DFT results

[HSE12] In4GaB2P7 (Imm2, No. 44), ε_biax = +2% in the (010) plane: E_onset (α = 10 μm⁻¹) = 2.872 eV, reflectance at 589 nm = 29.97 %, 589 nm refractive index = 3.417, k (589 nm) = 0.087, 193 nm refractive index = 2.080, k (193 nm) = 2.945
[DFT-LDA] ZrTaSTe3 (P3m1), -3% biaxial strain in the (0001) plane: electronic DOS in a window of about ±0.2 eV centered on the Fermi energy = 0.656 states/eV per atom
[DFT (r2SCAN)] AlSb (Pa-3, No. 205): enthalpy of formation = -0.1 eV/atom [observed: AlSb (F-43m): formation enthalpy -50.4 kJ/mol]
[rVV10] C2H18CdN2O12S2 (P-1, No. 2): calculated band-gap energy = 4.4 eV
[DFT (r2SCAN)] Al7PAs6 (R3m): cell parameter a = 3.993 Å, lattice parameter c = 68.46 Å, mass density = 3.527 g cm⁻³, average nearest-neighbor distance ⟨dNN⟩ = 2.437 Å
[HISS+SOC] VCoSi (R-3m, No. 166): cell volume per atom = 13 Å³/atom [observed: VCoSi (Pnma): volume 12.23 Å³/atom (293 K, diffraction)]
[DFT (PBEsol)] Ta3Pd2PtIn3 (P-62m): enthalpy of formation = -0.1 eV/atom
[DFT (PBEsol)] PbAg2IrF8 (P2/m, No. 10): calculated band-gap energy = 0.0 eV
[DFT (r2SCAN)] Ga3AlPAs3 (P3m1, No. 156), ε_biax = -1% in the (10-10) plane: cell volume per atom = 22 Å³/atom
[DFT (r2SCAN)] Pt3Ti2CuAl6 (Cmmm, No. 65): electronic DOS in a window of about ±0.4 eV centered on the Fermi energy = 0.452 states/eV per atom
[r2SCAN+D3(BJ)] C8H20Cl4Se2Sn (P2_1/c, No. 14), pressure: 0.5 GPa: calculated band-gap energy = 3.1 eV
[hybrid DFT (HSE06)] Li3TaO4 (I-43m, No. 217): calculated band-gap energy = 6.1 eV [observed: Li3TaO4 (alloy, Fm-3m): band gap 4.65 eV]
[vdW-DF3-opt2] PbHg3SSe3 (P3m1, No. 156), biaxially strained by -4.5% in the (0001) plane, cell otherwise fixed: E_strained − E_unstrained = 39.52 meV atom⁻¹, average in-plane stress (σxx + σyy)/2 (tensile > 0) = -4.865 GPa
[HSEsol] Cd2AsCl (R3m): calculated band-gap energy = 0.0 eV
[DFT (r2SCAN)] HfTi3Si2C6 (P3m1): CBM effective mass = 0.75 mₑ
[DFT (PBEsol)] WRh2Co (Ama2, No. 40): electronic DOS in a window of about ±0.2 eV centered on the Fermi energy = 0.714 states/eV per atom, DOS spin polarization near EF = 1.77 %, largest atomic spin magnetic moment = 0.607 Bohr magnetons
[HSE12s] La2Ni17 (R-3m, No. 166), with the lattice vectors of La2Fe17: calculated band-gap energy = 0.0 eV
[SevenNet-0 (machine-learned potential)] Mg2WMoN4 (P-6m2): cell volume per atom = 10 Å³/atom
[DFT (PBEsol)] TlSe-type InGaTe2 (I4/mcm), +3% uniaxial strain along [100], other dimensions held: E_strained − E_unstrained = 3.187 meV atom⁻¹, σ (uniaxial, tension positive) = 1.210 GPa
[HSE06+D3] La2Te2S (R-3m, No. 166), ε_biax = -1.5% in the (0001) plane: cell parameter a = 4.403 Å, lattice parameter c = 31.28 Å, mass density = 5.360 g cm⁻³, average nearest-neighbor distance ⟨dNN⟩ = 3.080 Å, shortest La nearest-neighbour distance = 3.072 Å, distance from lanthanum to the furthest atom in its first coordination sphere = 3.111 Å
[EAM (force field)] Ni3Pd (I4/mmm): lowest Γ-point phonon frequency excluding acoustic modes (imaginary reported as negative) = 114.6 cm^-1
[PBEsol+DMFT] LaCuCoP2 (I-4m2, No. 119): largest lasting magnetic moment of any d shell in the paramagnetic regime = 0.209 Bohr magnetons, maximum equal-time d-shell moment = 1.377 Bohr magnetons, quasiparticle mass enhancement factor m*/mb = 1.252
[DFT-LDA] Pt3CuAl4 (Pmmm, No. 47): electronic DOS in a window of about ±0.2 eV centered on the Fermi energy = 0.284 states/eV per atom
[DFT (r2SCAN)] H4MnP3NS6 (R3, No. 146): magnetic moment per atom = 0.3 μ_B/atom